Calculated properties

When Mg₃CdO₄ (Pmmm) (uniaxial strain ε = +0.75% along [100]) is calculated with PBEsol+D3, the calculated minimum vertical band gap is 2.670 eV. When La₂LuAlO₆ (P2₁/c) (lattice fixed to that of La₂LuScO₆) is calculated with HSE06, the calculated minimum vertical band gap is 6.133 eV. We ran HSE06 on Na₃TeO₃F₃ (R3) (external pressure of 12 GPa) and found that its calculated minimum vertical band gap is 5.292 eV. We ran HSE06+D3(BJ) on BiGaSe2Te (P21/m) (at 3 GPa) (remark: doubtful: the gap is so narrow that the bands may be crossed or inverted) and found that its calculated minimum vertical band gap is 0.654 eV. When KSc₂BiO₆ (R3) (external pressure of 8 GPa) is calculated with GW (G₀W₀@HSE06), the calculated minimum vertical band gap is 3.755 eV. When Ba₃SrAu₂O₄I₂ (Cm) is calculated with DD-r²SCANH+SOC, the calculated minimum vertical band gap is 4.267 eV. When Ba3Bi2O5Se (P4/mmm) is calculated with evGW@r²SCAN, the calculated minimum vertical band gap is 1.153 eV. When BaScSiF (P4/nmm) is calculated with HSE06, the calculated minimum vertical band gap is 1.412 eV. When CsTlCu₂Br₃Cl (P1) ((001)-plane biaxial strain: -1.2%) is calculated with r²SCAN+D4, the calculated minimum vertical band gap is 2.957 eV. We ran HSE06 on Zn₄SSe₃ (P3m1) (external pressure of 4.5 GPa) and found that its calculated minimum vertical band gap is 2.704 eV. We ran HISS on InBiO4 (Cmmm) (-1.5% biaxial strain in the (001) plane) and found that its calculated minimum vertical band gap is 2.315 eV, its E_strain is 5.084 meV atom⁻¹ and its mean in-plane stress σ∥ (positive = tensile) is -4.286 GPa. When AuAsS₂ (Pm) (lattice fixed to that of AuPS₂) is calculated with PBEsol+D3, the calculated minimum vertical band gap is 0.494 eV. When Mg₂Zn₂S₃Te (R3m) is calculated with HSE06, the calculated minimum vertical band gap is 1.244 eV and the orientationally averaged effective hole mass (harmonic average) is 0.415 m₀. We ran r2SCAN on Sr4GeTeI2 (P2/m) and found that its calculated minimum vertical band gap is 0.399 eV. We ran DD-RSH-CAM on ZrSnPtS₆ (P3m1) and found that its calculated minimum vertical band gap is 2.092 eV. When AlBSb₂ (P-4m2) is calculated with HSE06, the calculated minimum vertical band gap is 0.784 eV. When LaScGe₂O₇ (C2) is calculated with r2SCAN, the calculated minimum vertical band gap is 4.658 eV. When Mg4Zn2S4TeSe (Cm) (+1.5% shear strain between [001] and [010]) is calculated with PBEsol, the calculated minimum vertical band gap is 2.419 eV. We ran r²SCANh on Fr₂NbSeCl₅ (I4mm) (+3% strain along [001], no Poisson relaxation) and found that its calculated minimum vertical band gap is 2.716 eV. When ScGaAl₂N₄ (Pm) ((100)-plane biaxial strain: -0.5%) is calculated with mBJ, the calculated minimum vertical band gap is 4.457 eV. When CdGa₄P₄Se (R3m) is calculated with HSE06, the calculated minimum vertical band gap is 2.111 eV and the orientationally averaged effective hole mass (harmonic average) is 0.254 m₀. When scheelite LaNbO₄ (uniaxial strain ε = +3% along [001]) is calculated with HSE06, the calculated minimum vertical band gap is 5.888 eV. In experiments on unstrained LaNbO4 (monoclinic fergusonite, C2/c), the band gap is 4.35 eV (powder, UV-vis diffuse reflectance). When Tl3IBr2 (Immm) is calculated with DD-RSH-CAM, the calculated minimum vertical band gap is 3.208 eV. We ran HISS+SOC on Ga₂BAs₂Sb (Imm2) and found that its calculated minimum vertical band gap is 2.062 eV.